Calculated properties

Compound  Space group  System  Theory  Result  experimental value
ScTlMo₂O₈  P3̄m1  uniaxially strained by -2.4% along [0001]  PET-OMat-S (machine-learned potential)  volume per atom 19 A^3/atom  -
MgTiO3  P4mm  -  LDA  volume per atom 12 A^3/atom  MgTiO3 (R-3): volume 10.25 Å³/atom (diffraction)
SmMn₂Si₂  I4/mmm  biaxial ε∥ = -1%, (001) plane  r2SCAN  average DOS within approximately ±0.2 eV of the Fermi level 1.304 states/eV per atom; spin polarisation of the electronic states near the Fermi level 40.24 %; highest spin magnetic moment among all atomic sites 5.354 Bohr magnetons  -
Al₄As₃Sb  Pmm2  biaxial ε∥ = -0.8%, (100) plane  GFN1-xTB (tight binding)  lowest ω_opt(Γ) (< 0 if imaginary) -32.90 cm^-1  -
SnSi₃C₂Ge₂  Pmm2  biaxial ε∥ = +0.8%, (001) plane  GFN1-xTB (tight binding)  theoretical bandgap energy 0.0 eV  -
CaMg₂As₂  P3̄m1  biaxial ε∥ = +0.8%, (0001) plane  PBEsol  lowest ω_opt(Γ) (< 0 if imaginary) 109.3 cm^-1; mean electronic dielectric constant ε∞ 9.198  -
In₇P₅As₂  C2  C2 ordered phase, 48% dissimilar pairs  PBE  electron effective mass 0.03 m0  -
Pb₃Ti₃WO₁₂  R3  -  CHGNet 0.3.0 (machine-learned potential)  lowest ω_opt(Γ) (< 0 if imaginary) 39.98 cm^-1  -
LuNaSSe  I4₁md  uniaxially strained by +1.5% along [110]  PBEsol  electron effective mass 0.37 m0  -
Hf2CSi  Pmmn  at 3 GPa  AM05  theoretical bandgap energy 0.0 eV  -
LaLuTaNbO₈  P2  -  MACE-MPA-0 (machine-learned potential)  E_f -3.3 eV per atom  -
In₂GaAlO₆  Cm  biaxial ε∥ = -2%, (001) plane  PBEsol  electron effective mass 0.22 m0  -